formula & space group & system & theory & V/N [Å^3/atom] & experiment \\
\hline
WCr2B3 & C2/m & - & PBEsol & 9.0 & - \\
WGeSi & Cmcm & biaxially strained by +2% in the (010) plane & r2SCAN & 14.7 & - \\
TiWAl & Fmm2 & -0.8% axial strain in the [010] direction & PBEsol & 15.6 & - \\
copper & Fm-3m & biaxially strained by +1.5% in the (110) plane & GFN1-xTB (tight binding) & 14.1 & unstrained Cu (Fm-3m): volume 11.81 Å³/atom (diffraction) \\
Ni3Cu3Sn2 & Pmm2 & - & PET-OMAD-S (machine-learned potential) & 13.0 & - \\
Pd2HgAg & C2/m & biaxially strained by +2% in the (010) plane & r2SCAN & 17.1 & - \\
K3RbSeS4 & R3m & - & PBE & 32.5 & - \\
TiSiC2 & P3m1 & - & PBE & 11.8 & - \\
ordered Cd0.75Hg0.25S0.25Te0.75 & Pmm2 & - & Stillinger-Weber (force field) & 31.4 & - \\
HfTi2W3N6 & P3m1 & biaxially strained by -2% in the (0001) plane & PET-OMAD-S (machine-learned potential) & 9.8 & - \\
willemite-II Si3N4 & I-43d & - & non-SCC DFTB (tight binding) & 9.5 & Si3N4 (P63/m): volume 10.40 Å³/atom (295 K, diffraction) \\
ordered AgCl0.5I0.5 & P4mm & - & r2SCAN+D4 & 25.9 & - \\
TaPtS4 & P2/m & at 1 gigapascals & r2SCAN+D3(BJ) & 19.3 & - \\
Nb2CGe MAX phase & P63/mmc & - & PBEsol & 14.1 & - \\
ordered NbZr0.5Ti0.5O4 & Pmm2 & - & PBEsol & 10.3 & - \\
BeZnSeTe & P3m1 & biaxially strained by -1.5% in the (0001) plane & optB88-vdW & 22.7 & - \\